How well do first-principles methods describe BaPr2MnS5 (I4/mcm)?

Lattice constant a: calculated: DFT (PBE) 7.96 Å | lab: 7.887 Å (diffraction)
Volume: calculated: DFT (PBE) 24.09 Å³/atom; r2SCAN meta-GGA 24.31 Å³/atom | lab: 23.84 Å³/atom (diffraction)
Lattice constant c: calculated: DFT (PBE) 13.69 Å | lab: 13.8 Å (diffraction)